First-principles data

Formula & Space group & System & Theory & Remark & Result & measured \\
\hline
NaTlO & Pmmn & - & MACE-MPA-0 (machine-learned potential) & doubtful: it relaxed to a cell whose proportions differ from the given one's by over 8% & enthalpy of formation -1.1 eV/atom & - \\
Ni$_{2}$Pd$_{2}$TiHf$_{2}$Sb$_{4}$ & Pm & at 16 GPa & r2SCAN-L & - & average DOS within approximately ±0.4 eV of the Fermi level 0.365 states/eV per atom & - \\
ilmenite-type MgSiO$_{3}$ & - & -1.5% uniaxial strain along [1-100] & PET-OMAD-S (machine-learned potential) & - & volume 9 Å3/atom & unstrained MgSiO3 (R-3): volume 8.75 Å³/atom (diffraction) \\
AlKSiO$_{4}$ & I$\bar{4}$ & - & mBEEF & - & energy at which optical absorption first reaches 10 per micrometre 7.337 eV; power reflection coefficient at 589 nm 4.026 %; index of refraction n for 589 nm light 1.502; extinction coefficient k at 589 nm 0.000; index of refraction n for 193 nm light 1.681; extinction coefficient k at 193 nm 0.004 & AlKSiO4 (kalsilite, P63): refractive index 1.54 (at 589 nm, anisotropic crystal) \\
Ba$_{2}$IrZnS$_{6}$ (barium iridium zinc sulfide) & Fm$\bar{3}$m & - & MACE-MPA-0 (machine-learned potential) & - & volume 23 Å3/atom & - \\
HgZnCu$_{4}$Ge$_{2}$S$_{2}$Se$_{6}$ & Cm & - & HSE & - & calculated E$_{gap}$ 0.9 eV & - \\
Pd2AgAuZn & Cmcm & - & r²SCAN & - & enthalpy of formation -0.3 eV/atom & - \\
SnSc$_{8}$Ge$_{3}$N$_{2}$ & Amm2 & - & r2SCAN+SOC & doubtful: it includes the strain energy of another functional's geometry & enthalpy of formation -1.2 eV/atom & - \\
SbGa$_{3}$P$_{4}$ & P3m1 & - & mBEEF & - & volume 23 Å3/atom & - \\
intermetallic PdPt$_{6}$Ni$_{5}$ & Immm & - & PET-OMat-S (machine-learned potential) & - & bulk elastic modulus 210 GPa & - \\
C$_{4}$H$_{4}$O$_{2}$ & P2$_{1}$ & +1% biaxial strain in the (001) plane & evGW@r2SCAN & - & calculated E$_{gap}$ 8.0 eV & - \\
Cd$_{3}$MgS$_{3}$Se & Pmmm & - & optB88-vdW & - & volume 21 Å3/atom & - \\
intermetallic PtAgCu$_{6}$ & P4/mmm & - & SevenNet-0 (machine-learned potential) & - & enthalpy of formation 0.0 eV/atom & - \\
ZnPb$_{2}$O$_{2}$Cl$_{2}$ & C2/m & - & r2SCAN+rVV10 & - & enthalpy of formation -1.5 eV/atom & - \\
AgGdOSe & P4/nmm & - & HSE & - & calculated E$_{gap}$ 1.9 eV & - \\
Sc$_{3}$InAlN$_{5}$ (scandium indium aluminum nitride) & R3m & - & DFT-LDA & - & enthalpy of formation -1.7 eV/atom & - \\
Na$_{2}$SeS & P6$_{3}$mc & - & HSE & - & calculated E$_{g}$^dir 1.881 eV; orientationally averaged effective hole mass (harmonic average) 0.888 m_0 & - \\
ScMnGe & Pnma & - & r²SCAN & not the ground state & volumetric mass density 5.424 g/cm³; average nearest-neighbor distance 2.654 angstrom; a-axis lattice constant 6.815 angstrom; b lattice parameter 3.901 angstrom; c 7.946 angstrom; minimum nearest-neighbour distance for Mn 2.575 angstrom & - \\
CdO (cadmium oxide) & Fm$\bar{3}$m & +1.5% uniaxial strain along [001] & WC & - & calculated E$_{gap}$ 0.0 eV & unstrained CdO (Fm-3m): optical gap 2.3 eV \\
α-CO & P2$_{1}$3 & -1.2% uniaxial strain along [001] & HSE06+D3 & - & energy at which optical absorption first reaches 10 per micrometre 8.051 eV; power reflection coefficient at 589 nm 2.059 %; index of refraction n for 589 nm light 1.335; extinction coefficient k at 589 nm 0.000; index of refraction n for 193 nm light 1.449; extinction coefficient k at 193 nm 0.000 & CO (P213): refractive index 1.3 (film, at 632.8 nm, 20 K, laser interferometry) \\
intermetallic LiMgPtBi & F$\bar{4}$3m & - & r²SCAN & - & enthalpy of formation -0.5 eV/atom & - \\
rhombohedral RbLi2YCl6 & R-3 & - & GGA-PBEsol & - & enthalpy of formation -2.1 eV/atom & - \\
intermetallic BaPb$_{3}$ & R$\bar{3}$m & -0.8% biaxial strain in the (0001) plane & GGA-PBEsol & - & average DOS within approximately ±0.4 eV of the Fermi level 0.484 states/eV per atom; strain energy per atom 1.023 meV/atom; half-trace of the in-plane stress tensor (compression negative) -0.572 GPa & - \\
RuCrAs2 & Pmc21 & - & HSE & - & calculated E$_{gap}$ 0.0 eV & - \\